Task: estimate the r²SCAN result for trigonal K2Cd2Si2O7 (P-31m, trigonal).
Answer: formation enthalpy -2.3 eV per atom

Task: estimate the HSE result for triclinic RbVMoO6 (P1, triclinic).
Answer: formation enthalpy -2.2 eV per atom

Q: What does r²SCAN+rVV10 give for tetragonal Cs2AuCl (P4/mmm, tetragonal)?
A: The formation enthalpy is -1.3 eV per atom.

Q: What does r²SCAN+rVV10 give for cubic PdIn (Pm-3m, cubic)?
A: The formation enthalpy is -0.6 eV per atom.
In experiments on PdIn (Pm-3m), the formation enthalpy is -122.8 kJ/mol (powder, 320 K, liquid-tin solution calorimetry).

Task: estimate the r²SCAN result for rhombohedral HfNb4SnC4 (R-3m, rhombohedral).
Answer: formation enthalpy -0.7 eV per atom

Q: What does GGA-PBEsol give for rhombohedral SrPd2Ga (R-3m, rhombohedral)?
A: The formation enthalpy is -0.7 eV per atom.

Q: What does r²SCAN give for YPaPt4 (Amm2)?
A: The formation enthalpy is -1.2 eV per atom.

Q: What does r²SCAN+rVV10 give for orthorhombic KMgPO4 (Pna21, orthorhombic)?
A: The formation enthalpy is -2.7 eV per atom.

Q: What does r²SCAN+rVV10 give for tetragonal Ba3Sn4F2 (I4/mmm, tetragonal)?
A: The formation enthalpy is -1.7 eV per atom.

Task: estimate the r²SCAN result for CaNiAl4 (Cmcm).
Answer: formation enthalpy -0.4 eV per atom

Q: What does vdW-DF3-opt2 give for InBi (P4/nmm)?
A: The formation enthalpy is 0.0 eV per atom.

Task: estimate the r²SCAN+D4 result for tetragonal ZnTe4Cl4 (I-4, tetragonal).
Answer: formation enthalpy -0.7 eV per atom

Task: estimate the r²SCAN result for orthorhombic Rb2Be2Si2O7 (Pnn2, orthorhombic).
Answer: formation enthalpy -2.8 eV per atom

Q: What does BEEF-vdW give for cubic LiAcH3 (Pm-3m, cubic)?
A: The formation enthalpy is -0.4 eV per atom.

Q: What does r²SCAN give for orthorhombic NbFeP (Pnma, orthorhombic)?
A: The formation enthalpy is -0.8 eV per atom.

Task: estimate the HSE result for orthorhombic In(CN2)F (Pmmm, orthorhombic).
Answer: formation enthalpy -0.6 eV per atom

Q: What does r²SCAN give for Zr2AsN (R-3m)?
A: The formation enthalpy is -1.5 eV per atom.

Task: estimate the r²SCAN result for rhombohedral Li2RhCu (R-3m, rhombohedral).
Answer: formation enthalpy -0.1 eV per atom

Task: estimate the r²SCAN result for trigonal LiZn2Al (P-3m1, trigonal).
Answer: formation enthalpy -0.1 eV per atom

Q: What does r²SCAN+rVV10 give for tetragonal Li2BaBr4 (I-42m, tetragonal)?
A: The formation enthalpy is -2.0 eV per atom.

Q: What does r²SCAN give for Na2ThP2 (P-3m1)?
A: The formation enthalpy is -1.0 eV per atom.

Task: estimate the GGA-PBE result for hexagonal CaPdPb (P-62m, hexagonal).
Answer: formation enthalpy -0.6 eV per atom

Q: What does r²SCAN+rVV10 give for monoclinic RbBiS2 (P21/c, monoclinic)?
A: The formation enthalpy is -0.9 eV per atom.

Q: What does r²SCAN give for YRhB4 (Cmmm)?
A: The formation enthalpy is -0.7 eV per atom.